1. MgBaGe (Pnma, #62): SevenNet-0 (machine-learned potential) lowest zone-center optical phonon frequency (negative if imaginary) 38.88 cm^-1
2. PtMoNb₂ (Fm3̄m, #225): r²SCAN calculated density 11.85 g/cm³, average nearest-neighbor distance 2.789 angstrom, a-axis lattice constant 6.441 angstrom, mean Pt-site bond distance (CN = 8) 2.789 angstrom
3. LuMgNS (P4/mmm, #123): r²SCAN (remark: without LO-TO splitting) top zone-centre optical mode 412 cm^-1
4. NiCu₃Mo₂Ti₆ (I4mm, #107): r2SCAN+rVV10 calculated VBM–CBM gap 0.00 eV
5. ZnCd₅SSe₅ (R3, #146), under biaxial strain of +1% in the (0001) plane, other dimensions fixed: PET-OMAD-S (machine-learned potential) lowest zone-center optical phonon frequency (negative if imaginary) 37.18 cm^-1
6. Mo₃NbTa₂C₃ (P3m1, #156): r²SCAN ρ(300 K) 14.7 uOhm cm
7. LiScO₂ (P6₃/mmc, #194): r2SCAN+D3(BJ)-ATM (remark: without LO-TO splitting) top zone-centre optical mode 944 cm^-1
8. hcp Ni (P63/mmc), +3% shear strain between [1-100] and [11-20]: HSE12 D(E) averaged from about 0.2 eV below to about 0.2 eV above EF 0.274 states/eV per atom, spin polarization around the Fermi energy -19.70 %, maximum site-projected spin moment 1.008 Bohr magnetons, energy relative to the unstrained structure 1.369 meV per atom, shear component of the stress tensor 0.771 GPa [experiment: unstrained Ni (Fm-3m): ordered moment 0.6 μB (for Ni, reduced to saturation at 0 K)]